Computed values

* Ac2Si2O7 (space group Pnma): r2SCAN meta-GGA V/N 15.2 A^3/atom
* ZrIrIn (space group P-62m): r2SCAN meta-GGA V/N 18.9 A^3/atom
* SrCN2 (space group C2/m): r²SCANh V/N 16.5 A^3/atom; vs measured: SrCN2 (R-3m): volume 17.12 Å³/atom (293 K, diffraction)
* NaBaN (space group P213): r2SCAN meta-GGA V/N 21.8 A^3/atom
* SrSn3O4 (space group P-62c): HSE06 hybrid DFT V/N 18.2 A^3/atom
* Ba$_3$MgHf$_6$Ta$_2$O$_{21}$ (space group P6$_3$/mcm): r2SCAN meta-GGA V/N 14.2 A^3/atom
* Mn3Fe2 (space group P4132): r2SCAN meta-GGA V/N 13.1 A^3/atom
* Sc$_4$SbSeBr$_4$ (space group P3m1): r2SCAN meta-GGA V/N 26.6 A^3/atom
* MnFe$_3$Ge$_6$ (space group P$\bar{4}$c2): r2SCAN meta-GGA V/N 14.4 A^3/atom
* Pt$_2$BiS (space group P4/nmm): r2SCAN meta-GGA V/N 19.9 A^3/atom
* sulvanite (Cu$_3$VS$_4$): r²SCANh V/N 19.6 A^3/atom; vs measured: volume 19.59 Å³/atom (diffraction)
* BaRhGeH (space group P4/nmm): r2SCAN meta-GGA V/N 20.8 A^3/atom
* AgScTe2 (space group P-3m1): r²SCAN+rVV10 V/N 26.0 A^3/atom
* TiWO$_5$ (space group C2/m): r2SCAN meta-GGA V/N 13.0 A^3/atom
* ReRuOs (space group Cmcm): r2SCAN meta-GGA V/N 14.0 A^3/atom
* Y$_3$InC$_2$ (space group Pmmn): r2SCAN meta-GGA V/N 21.2 A^3/atom
* Sr$_2$AgInP$_2$H$_2$ (space group Pccm): r2SCAN meta-GGA V/N 19.7 A^3/atom
* BiInP$_2$S$_6$ (space group R3): r2SCAN meta-GGA V/N 26.7 A^3/atom
* ScInO (space group R$\bar{3}$m): r2SCAN meta-GGA V/N 17.6 A^3/atom
* Y$_2$Cu$_2$O$_5$ (space group P$\bar{6}$2m): r²SCAN+U V/N 13.8 A^3/atom; vs measured: Y2Cu2O5 (Pna21): volume 13.14 Å³/atom (diffraction)
* RaMnO$_3$ (space group P6$_3$/mmc): HSE06 hybrid DFT V/N 14.4 A^3/atom
* KTa$_3$Te$_3$ (space group P6$_3$/m): r²SCAN+rVV10 V/N 27.9 A^3/atom
* NaLi3Cu2Sn2 (space group R3m): r2SCAN meta-GGA V/N 16.5 A^3/atom
* Zn2Pt3O8 (space group C2/m): r2SCAN meta-GGA V/N 11.6 A^3/atom
* TlLaIn$_4$I$_8$ (space group I$\bar{4}$): r²SCAN+rVV10 V/N 38.3 A^3/atom
* ordered In$_{0.5}$Ga$_{0.5}$Te (space group R3m): HSE06+D3 V/N 31.2 A^3/atom
* double perovskite Ba$_2$YNbO$_6$: r²SCANh V/N 15.0 A^3/atom; vs measured: volume 14.99 Å³/atom (diffraction)
* Rb$_3$CuO$_2$F$_2$ (space group Pmma): r²SCAN+rVV10 V/N 21.5 A^3/atom
* HgCd$_2$BeTe$_4$ (space group P$\bar{4}$m2): r²SCAN+rVV10 V/N 31.3 A^3/atom
* N2O (space group Pnma): rev-vdW-DF2 V/N 16.0 A^3/atom
* W3NiZn2C (space group Fd-3m): r2SCAN meta-GGA V/N 12.5 A^3/atom
* ordered In$_{0.75}$Ga$_{0.25}$S (space group Pm): r²SCAN+rVV10 V/N 22.9 A^3/atom